r2SCAN+rVV10 predicts that Hf2TiN2Cl2 [No. 160] has a formation energy of -1.88 eV per atom. r2SCAN+rVV10, for the best-conducting or the mean polarisation gives NaZn2Bi2 [No. 139] an energy of the lowest plasmon for the best-conducting or the mean polarisation of 1.83 eV. r²SCAN gives PbYO2Cl [No. 107] an electronic permittivity of 4.26, a lowest optical vibration at Γ of 59 cm⁻¹, a highest vibration at Γ, with the longitudinal shift of 545 cm⁻¹ and a mean frequency of the polar vibrations of 68 cm⁻¹. r²SCAN predicts that LiHgO [No. 12] has a calculated Kane energy of the transition across the least direct gap of 1.26 eV. GGA-PBEsol gives Ti4AlC2P [P-6m2] a resistivity at 300 K of a square wire 8 nm wide of 27.5 μΩ cm. r²SCAN gives SrSnS2 [No. 123] a volume of 26.1 Å³ per atom. r²SCAN predicts that delafossite AuAlO2 [No. 166] has a hole mass in the heaviest direction of 1.58 mₑ, a holes' distance to the next band at their edge of 1.51 eV, an electrons' least distance to the next band, among the states near their edge of 4.23 eV, a holes' least distance to the next band, among the states near their edge of 1.41 eV, a distance from the electrons' edge to the other spin's of 0.00 eV and a distance from the holes' edge to the other spin's of 0.00 eV. HSE gives Ca2BiVO6 [No. 36] a calculated least direct gap of 4.21 eV. rev-vdW-DF2 predicts that Li2MgF4 [No. 12] has a volume of 11.3 Å³ per atom. HSE gives bismuth bromide (BiBr3) [No. 148] a calculated band gap of 3.55 eV. r²SCAN gives Rb5W2ReO12 [No. 11] a magnetic moment of 0.00 μB per atom. GGA-PBE gives Zr3SnN [P63/mmc] a calculated band gap of 0.00 eV. r²SCAN gives lead titanate (PbTiO3) [No. 74] (spin-restricted) a formation energy of -2.52 eV per atom. When PbTiO3 (P4mm) is measured, the formation enthalpy is -1191 kJ/mol, or -2.468 eV/atom (single crystal, 298 K, Knudsen effusion mass spectrometry with DSC heat capacities). r²SCAN predicts that HfHg [No. 123] has a volume of 20.7 Å³ per atom. r2SCAN+rVV10 gives AgHg2SbF6 [No. 162] a density of 7.93 g/cm³, an energy above competing phases of 16 meV/atom, a cohesive energy of 3.10 eV/atom and a states at Fermi level of 0.08 per eV per atom. DD-r2SCANH gives Na2MgF4 [No. 139] a calculated band gap of 12.59 eV. r²SCAN predicts that CaPt2Si2 [No. 139] has a plasmonic quality −ε1/ε2 at 532 nm of 0.61, a reflectance at 532 nm of 54 %, a transmittance of daylight through a film 10 nm thick of 45 % and a contrast of the reflectance between polarisations at 532 nm of 15 points. r²SCAN predicts that LiBaVO4 [No. 9] has a density of 4.07 g/cm³, an energy above competing phases of 26 meV/atom and a cohesive energy of 5.70 eV/atom. r²SCAN predicts that CaY3Si4C2 [No. 10] has a volume of 19.2 Å³ per atom. r2SCAN+rVV10 predicts that half-Heusler ZrPdSn has a density of 8.26 g/cm³, an energy above competing phases of -142 meV/atom and a cohesive energy of 5.50 eV/atom. In the lab, it shows a density of 8.32 g/cm³ (AgAsMg type, powder, X-ray density). LDA gives Rb2GeCl6 [Fm-3m] a depth of absorption at 30.4 nm by TDDFT of 83.7 nm, a depth of absorption at 58.4 nm by TDDFT of 8.3 nm, a reflectance at 30.4 nm by TDDFT of 0.51 %, a reflectance at 58.4 nm by TDDFT of 13.7 % and a depth of absorption at 30.4 nm over that at 58.4 nm of 10.1. GGA-PBEsol predicts that CaMgAg [No. 62] has a density of 3.95 g/cm³ and a states at Fermi level of 0.53 per eV per atom. r2SCAN+rVV10 gives Re2Cu8Al5 [I4/mmm] a formation energy of -0.20 eV per atom. r²SCAN gives Li12CaHg [Fm-3c] a volume of 21.9 Å³ per atom. r2SCAN+rVV10 predicts that MgBeGeSe4 [No. 82] has a magnetic moment of 0.00 μB per atom. GGA-PBEsol gives PtTlBi [F-43m] (wavelength: 633, thickness: 10) a least plasma energy over polarisations of 6.11 eV, a reflectance at 633 nm of 77 %, a plasmonic quality −ε1/ε2 at 633 nm of 1.11, a lightness L* of 88, a redness a* of -2 and a yellowness b* of 17. r²SCAN gives NaBa2O [No. 67] a density of 2.87 g/cm³, an energy above competing phases of -34 meV/atom, a cohesive energy of 3.42 eV/atom and a states at Fermi level of 0.50 per eV per atom. r2SCAN+U gives HgCoO2 [No. 10] a magnetic moment of 0.00 μB per atom. r2SCAN, of the electrons alone, at long wavelengths predicts that NaAg3Sc4S8 [No. 164] has a birefringence of 0.035 and a refractive index of 2.845. HSE predicts that NaSeH [No. 160] has a calculated band gap of 3.62 eV. r2SCAN+rVV10 gives Pb7GeS8 [No. 198] a calculated band gap of 1.38 eV. r²SCAN predicts that ScNb3S5 [No. 1] has a volume of 18.2 Å³ per atom.